First-principles data

Q: What does PBEsol give for Cs2RhF5 (space group P4/mmm)?
A: The shear modulus (Hill average) is 13.12 GPa, the Young's modulus (Hill average) is 33.44 GPa, the elastic constant C11 is 34.13 GPa, the elastic constant C12 is 9.56 GPa, the elastic constant C13 is 15.50 GPa and the elastic constant C33 is 101.8 GPa.

Q: What does SG4 give for GaMgZr2 (space group P4/mmm) (remark: doubtful)?
A: The mean Fermi velocity is 3.390 10⁵ m/s.

Task: estimate the r²SCAN+rVV10 result for Ag3TiAl4 (space group P4/mmm).
Answer: volume 16.1 Å³ per atom

Q: What does HSE06 give for B2 nickel monoaluminide (-2% uniaxial strain along [110]) (remark: without LO-TO splitting)?
A: The highest zone-center phonon is 307 cm⁻¹.

Task: estimate the LDA result for RuSiY (space group P4/nmm).
Answer: volume 18.4 Å³ per atom

Task: estimate the HSEsol result for AlBiO3 (space group Cm).
Answer: calculated band gap 3.19 eV

Q: What does HSE06 give for FeIr2Cd3 (space group P4/mmm) (on the lattice of FeIr2Al3)?
A: The calculated band gap is 0.00 eV.

Task: estimate the rVV10 result for Al2Mg2S2Se3 (space group P-3m1) (-4.5% uniaxial strain along [1-100]).
Answer: energy relative to the unstrained cell 12.49 meV/atom and uniaxial stress, positive in tension -3.847 GPa

Q: What does HSE06 give for Cu2HfY (space group P4/mmm)?
A: The density of states within about 0.2 eV of the Fermi level is 0.674 states/eV per atom and the mean Fermi velocity is 3.917 10⁵ m/s.

Task: estimate the HSE06 result for AsNiSb (space group Pmn2_1).
Answer: formation energy -0.28 eV per atom

Task: estimate the r2SCAN result for AuPt2Zn3 (space group P4/mmm).
Answer: formation energy -0.49 eV per atom

Q: What does PBEsol give for Ge2La6SSe3 (space group C2)?
A: The bulk modulus is 71 GPa.

Q: What does mBEEF give for ScIn3Se6 (space group R3m) (remark: doubtful: it includes the strain energy of another functional's geometry)?
A: The formation energy is -0.80 eV per atom.

Q: What does PBEsol give for In3Al2AsSb4 (space group R3m) (-1.5% biaxial strain in the (0001) plane)?
A: The calculated band gap is 0.00 eV.

Q: What does PBEsol give for Ir2CuAl6 (space group P-3m1)?
A: The formation energy is -0.50 eV per atom.

Q: What does HSE06@PBE give for BBe2F2O3Rb (space group R32) (on the lattice of KBe2BO3F2)?
A: The calculated band gap is 8.28 eV.
In experiments on unstrained BBe2F2O3Rb (R32), the optical gap is 8.18 eV (UV absorption edge).

Task: estimate the rVV10 result for Al3Ga5Se7Te (space group P3m1).
Answer: bulk modulus 31 GPa

Task: estimate the MACE-MPA-0+D3(BJ) (machine-learned potential) result for BrClInO2Sc (space group Pmm2).
Answer: volume 20.0 Å³ per atom

Q: What does BLYP give for P4Pb4Ru (space group P1)?
A: The density of states within about 0.2 eV of the Fermi level is 0.461 states/eV per atom.

Q: What does r2SCAN give for InAl4P3N2 (space group R3m)?
A: The density is 3.335 g/cm³, the mean distance to the nearest neighbour is 2.156 Å, the lattice constant a is 3.604 Å, the lattice constant c is 45.65 Å and the mean distance from the N site to its 4 nearest neighbours is 2.113 Å.

Q: What does r²SCAN+SOC give for Au2Ga3InTi2 (space group Fmmm)?
A: The volume is 16.7 Å³ per atom.

Task: estimate the r²SCANh result for HfTiO4 (hafnium titanate) (space group I4_1/amd) (on the lattice of HfSiO4).
Answer: calculated smallest direct gap 5.480 eV

Q: What does r2SCAN give for YRhTe (space group F-43m) (-2.4% biaxial strain in the (111) plane, other dimensions held)?
A: The energy relative to the unstrained cell is 21.90 meV/atom and the mean in-plane stress, positive in tension is -6.622 GPa.

Q: What does rSCAN give for WMo (space group Cmme)?
A: The calculated band gap is 0.00 eV.

Q: What does PET-MAD-S 1.6 (machine-learned potential) give for BaLaSb2Zn2 (space group P-3m1)?
A: The shear modulus (Hill average) is 28.23 GPa, the Young's modulus (Hill average) is 70.81 GPa, the elastic constant C11 is 91.97 GPa, the elastic constant C12 is 26.30 GPa, the elastic constant C13 is 31.78 GPa and the elastic constant C33 is 70.20 GPa.

Q: What does PBEsol+SOC give for TaCo2In (space group Fm-3m)?
A: The density of states within about 0.2 eV of the Fermi level is 0.409 states/eV per atom, the largest spin moment on one atom is 1.023 μB and the largest orbital moment on one atom, in size is 0.066 μB.

Task: estimate the r2SCAN result for AgAuIr2Sn8 (space group I4/mmm) (+4.5% shear strain between [001] and [100]).
Answer: lowest optical phonon at the zone centre (negative if imaginary) 53.85 cm⁻¹

Task: estimate the r2SCAN result for gamma''-NbNi3 (space group I4/mmm) (-1% uniaxial strain along [001]).
Answer: volume 12.0 Å³ per atom
Measurements on unstrained NbNi3 (I4/mmm) find a volume of 12.14 Å³/atom (diffraction).

Task: estimate the r2SCAN result for Cu2Al (space group C2/m).
Answer: volume 12.5 Å³ per atom

Task: estimate the MACE-MPA-0 (machine-learned potential) result for LaMg3Y2 (space group P4/mmm).
Answer: elastic constant C44 37.67 GPa and Poisson's ratio (Hill average) 0.245

Task: estimate the MACE-MPA-0 (machine-learned potential) result for Nb3PtN (space group Pmmm).
Answer: bulk modulus 214 GPa

Task: estimate the r2SCAN result for BMgN2Na (space group I-4m2) (-2.25% uniaxial strain along [001]).
Answer: energy relative to the unstrained cell 1.800 meV/atom and uniaxial stress, positive in tension -1.660 GPa